DFT results

Calculations on Co2SiO4 [Pnma] with r2SCAN yield an enthalpy of formation of -1.93 eV/atom. When it is measured, the formation enthalpy is -353 kcal/mol (single crystal, 298 K).
With r2SCAN, we obtain for α-NbO<sub>2</sub> [I4<sub>1</sub>/a, No. 88] (using the r2SCAN-rVV10 relaxed structure) (remark: of the electrons alone, at long wavelengths) a RI of 3.14 and a Δn of 0.0490.
Calculations on zincospiroffite (Zn<sub>2</sub>Te<sub>3</sub>O<sub>8</sub>) with r2SCAN+D4 yield an enthalpy of formation of -1.32 eV/atom. Experimentally, it has a formation enthalpy of -1722 kJ/mol (powder, 298.15 K, acid-solution calorimetry in 5 N HCl).
Calculations on B20 ReSi with optB88-vdW yield an average volume per atom of 13.9 Å3/atom. When ReSi (P213) is measured, the volume is 13.61 Å³/atom (diffraction).
With revTPSS, we obtain for B1 HfN a shear modulus (isotropic average) of 162 GPa, a Young's modulus (isotropic average) of 409 GPa, a polycrystalline Poisson's ratio ν of 0.261, a C<sub>11</sub> of 636 GPa, a C<sub>12</sub> of 110 GPa and a C<sub>13</sub> of 110 GPa. Experimentally, it has a shear modulus of 202 GPa (cubic), a Young's modulus of 420 GPa (ceramic, 298 K, 5% porosity), a Poisson's ratio of 0.25 (cubic), a C11 of 679 GPa (295 K, neutron scattering) and a C12 of 119 GPa (295 K, neutron scattering).
With LAK, we obtain for C15 ScIr<sub>2</sub> a lattice parameter a of 7.408 angstrom. As measured, it has a = 7.348 Å (diffraction).
Calculations on Pd2Al [Pnma] with revPBE yield a lattice parameter a of 5.506 angstrom, a cell parameter along the b axis of 4.128 angstrom and a c of 7.903 angstrom.
Calculations on delafossite AgInO2 [R-3m] (on the r2SCAN structure) with an optimally tuned hybrid with spin-orbit coupling yield a calculated direct gap E<sub>g</sub>^dir of 3.45 eV. In the lab, it shows a smallest direct gap of 3.0 eV (3-layer polytype, powder, diffuse reflectance).
With r2SCAN+D4, we obtain for double perovskite Cs<sub>2</sub>NaFeCl<sub>6</sub> a spin magnetic moment of Fe of 4.00 Bohr magnetons. Experimentally, Cs2NaFeCl6 (Fm-3m) has an ordered moment of 3.4 μB (for Fe, 1.5 K, neutron powder diffraction).
With PBEsol, we obtain for bcc Mo a shear modulus (isotropic average) of 127 GPa, a Young's modulus (isotropic average) of 331 GPa, a polycrystalline Poisson's ratio ν of 0.304, a C<sub>11</sub> of 500 GPa, a C<sub>12</sub> of 173 GPa and a C<sub>13</sub> of 173 GPa. Experiment gives it a shear modulus of 122.9 GPa, a Young's modulus of 324 GPa (bcc, 298 K), a Poisson's ratio of 0.31 (polycrystal, arc-cast), a C11 of 460 GPa (bcc, single crystal, 298 K) and a C12 of 176 GPa (bcc).
Calculations on CsCl-type TmCd [Pm-3m] with r2SCAN+D4 yield a longitudinal acoustic velocity (v<sub>L</sub>) of 3.43 km s⁻¹, a transverse sound velocity v<sub>t</sub> of 1.87 km s⁻¹ and a θ<sub>D</sub> of 209 K.
Calculations on Eu2 Ge2 O1 S6 Zn1 [P-42<sub>1</sub>m, No. 113] with HSE06+D3 yield a calculated direct gap E<sub>g</sub>^dir of 1.98 eV. Experiment gives it a band gap of 2.35 eV (powder, diffuse reflectance).